Calculated properties

## La3S4 (I-43d)
DFT-PBEsol results
elastic constant C33: 138 GPa
elastic constant C44: 36.5 GPa
elastic constant C66: 36.5 GPa

## hexagonal WC (P-6m2)
revPBE results
elastic constant C33: 926 GPa
elastic constant C44: 294 GPa
elastic constant C66: 231 GPa
experimental value: C33 972 GPa (single crystal), C44 328 GPa (single crystal, ultrasonic pulse-echo)

## Bi12GeO20 (I23)
AM05 results
elastic constant C33: 112 GPa
elastic constant C44: 24.2 GPa
elastic constant C66: 24.2 GPa
experimental value: C44 25.5 GPa (cubic, single crystal)

## CsCl-type TlBr (Pm-3m)
revTPSS results
elastic constant C33: 40.4 GPa
elastic constant C44: 11.2 GPa
elastic constant C66: 11.2 GPa
experimental value: C44 7.56 GPa (cubic, single crystal, 293 K)

## layered LiCoO2 (R-3m)
AM05 results
elastic constant C33: 219 GPa
elastic constant C44: 58.2 GPa
elastic constant C66: 126 GPa

## TbVO4 (terbium vanadate) (I41/amd)
HSEsol results
elastic constant C33: 351 GPa
elastic constant C44: 50.4 GPa
elastic constant C66: 17.0 GPa
experimental value: C66 13.1 GPa

## rhombohedral Bi2Te3 (R-3m)
HSEsol results
elastic constant C33: 29.3 GPa
elastic constant C44: 19.1 GPa
elastic constant C66: 26.9 GPa
experimental value: C33 47.68 GPa (single crystal, 300 K), C44 25 GPa (Brillouin scattering near the c axis), C66 23.35 GPa (single crystal, 300 K, sound velocity)

## Ni3V2O8 (Cmce)
optB86b-vdW results
elastic constant C33: 222 GPa
elastic constant C44: 59.2 GPa
elastic constant C66: 63.5 GPa